Simulation summary

Crystal; Space group; System; experimental value; Functional; Remark; Atomic volume [A^3/atom]
CdHgS2; R3m, no. 160; -; -; PBEsol; -; 25.1
RuSe2 (ruthenium diselenide); P-3m1, no. 164; -; RuSe2 (Pa-3): volume = 17.41 Å³/atom (diffraction); LDA; -; 18.3
PtAgCuAl; Pmmm, no. 47; at 3 GPa; -; EAM (force field); doubtful: it relaxed to a cell whose proportions differ from the given one's by over 8%; 14.3
In3Al; P4/mmm; -; -; optB86b-vdW; -; 24.3
Ag2FBr; Amm2, no. 38; -; -; PBEsol; doubtful: the cell's symmetry or starting geometry may have kept it from a lower structure; 18.9
KLiH2S2; P-4m2, no. 115; at 16 GPa; -; PBEsol; -; 12.6
Hf2TaCN2; Pm; -; -; PBEsol; -; 11.3
MoReSe4; P-6m2, no. 187; -; -; PBE+D3(BJ); -; 19.4